First-principles data

BaCdAu$_{2}$As$_{2}$ (P$\bar{3}$m1, No. 164) / PBEsol / electronic DOS in a window of about ±0.2 eV centered on the Fermi energy: 0.301 states/eV per atom
BaAg$_{2}$Ge$_{2}$ (I4/mmm, No. 139), uniaxial strain ∥ [100]: +2.4% / r²SCAN / average volume per atom: 23.2 Å³/atom; vs experiment: unstrained BaAg2Ge2 (I4/mmm): volume = 22.42 Å³/atom (diffraction)
FePtNi4 (Cmmm) / SevenNet-0 (machine-learned potential) / average volume per atom: 11.8 Å³/atom
CrSi (P213) / r²SCAN / average volume per atom: 11.8 Å³/atom; vs experiment: volume = 12.33 Å³/atom (diffraction)
face-centered cubic rhodium metal, uniaxial strain ∥ [110]: +2% / PBEsol / computed VBM–CBM gap: 0.00 eV; vs experiment: unstrained Rh (Fm-3m): band gap = 0 eV (a metal, no gap)
ordered AlP$_{0.8}$As$_{0.2}$ (R$\bar{3}$m, No. 166) / LDA / average volume per atom: 16.2 Å³/atom
ordered AlP$_{0.75}$As$_{0.25}$ (R3m, No. 160), in the Ga$_{4}$P$_{3}$As lattice / r²SCAN (remark: without LO-TO splitting) / highest phonon wavenumber at q = 0 (without LO–TO splitting): 471 cm⁻¹
WNb$_{2}$Ge$_{2}$Si$_{4}$ (C2/m, No. 12) / r²SCAN / average volume per atom: 14.8 Å³/atom
Sr$_{2}$Ti$_{3}$O$_{8}$ (C2/m, No. 12) / MACE-MPA-0 (machine-learned potential) / lowest zone-center optical phonon frequency (negative if imaginary): -82.02 cm⁻¹
ordered Zn$_{0.5}$Hg$_{0.5}$S$_{0.5}$Se$_{0.5}$ (P3m1, No. 156), -3% equibiaxial strain in (10$\bar{1}$0) / PBEsol / average volume per atom: 23.2 Å³/atom
Sr2Ir4CuSb3 (P-4m2) / PBEsol / electronic DOS in a window of about ±0.2 eV centered on the Fermi energy: 0.523 states/eV per atom
alpha-tetrafluoromethane, under an applied pressure of 8 GPa / SOGGA / computed lowest direct band-gap energy E$_{dir}$: 10.30 eV
ordered Ba$_{0.5}$Sr$_{0.5}$ZrO$_{3}$ (R3m, No. 160) / r²SCAN / average volume per atom: 14.6 Å³/atom
C$_{12}$H$_{10}$CuN$_{12}$ (P$\bar{1}$, No. 2), -0.75% equibiaxial strain in (001) / r2SCAN+D4 / net magnetic moment μ: 0.03 μB/atom
CsRb$_{2}$I$_{3}$Br$_{6}$ (C2/m, No. 12) / PBEsol (remark: doubtful) / m$_{h}$* (harmonic average over directions): 1.228 m_0
UNi$_{5}$Al$_{2}$ (I4/mmm, No. 139) / r2SCAN-L / net magnetic moment μ: 0.19 μB/atom
MgIr$_{2}$Sn$_{2}$ (P$\bar{3}$m1, No. 164) / SevenNet-l3i5 (machine-learned potential) / ΔH$_{f}$: -0.36 eV atom⁻¹
U2BiN2 (I4/mmm), +2.4% biaxial strain in the (001) plane / HSE06 / net magnetic moment μ: 0.66 μB/atom
rhombohedral LAO, under +4.5% shear between [0001] and [11$\bar{2}$0] / SCAN / effective mass of electrons: 0.61 m_0
ordered LaInSe$_{0.5}$S$_{2.5}$ (Cm, No. 8), in the Y$_{2}$In$_{2}$SeS$_{5}$ lattice / HSE06+D3 / average distance from each atom to its closest neighbor: 2.559 Å / average distance from the La site to its 6 nearest neighbors: 2.848 Å
ScTaS4 (P2/m), +1.6% biaxial strain in the (100) plane / rVV10 / average volume per atom: 22.0 Å³/atom
ScOCl (scandium oxychloride) (Pmmn, No. 59) / r2SCAN+D3(BJ) / bulk modulus: 41 GPa
TaCuSi (P6$_{3}$/mmc, No. 194) / HSE06 / lowest zone-center optical phonon frequency (negative if imaginary): 120.2 cm⁻¹
Ba$_{2}$ZnWO$_{6}$ (barium zinc tungstate) (R$\bar{3}$m, No. 166) / HSE06 / average volume per atom: 14.0 Å³/atom; vs experiment: Ba2ZnWO6 (Fm-3m): volume = 13.37 Å³/atom (diffraction)
Ge7Si (P-4m2), +1% uniaxial strain along [100] / PBEsol / lowest zone-center optical phonon frequency (negative if imaginary): 67.05 cm⁻¹
Pd$_{3}$PtNi$_{6}$ (Pm, No. 6), Pm ordering, 54% unlike pairs / r²SCAN / lattice parameter a: 6.340 Å / unit cell dimension b: 2.660 Å / lattice parameter c: 7.694 Å / density: 11.41 g/cc / average distance from each atom to its closest neighbor: 2.494 Å
sellaite (magnesium fluoride), -1% equibiaxial strain in (001) / optB88-vdW / computed VBM–CBM gap: 6.89 eV; vs experiment: unstrained MgF2 (P42/mnm): band gap = 12.2 eV
CaYCu$_{2}$Ga (Imm2, No. 44), in the CaYIr$_{2}$Ga lattice / LDA / electronic DOS in a window of about ±0.2 eV centered on the Fermi energy: 0.599 states/eV per atom
BaCuSeF (P4/nmm, No. 129), in the SrCuSeF lattice / PBEsol (remark: doubtful) / m$_{h}$* (harmonic average over directions): 0.563 m_0
MnIrZn4 (C2/m) / PBEsol+DMFT / largest long-lived d-shell local moment in the paramagnetic state: 3.323 μB / largest instantaneous d-shell magnetic moment: 3.475 μB
FeCo$_{3}$Ge (Cmcm, No. 63) / HSE06 / computed VBM–CBM gap: 0.00 eV
GeSi5 (Fmm2), on the lattice of SnSi5 / GW (G₀W₀@r2SCAN) / computed VBM–CBM gap: 0.41 eV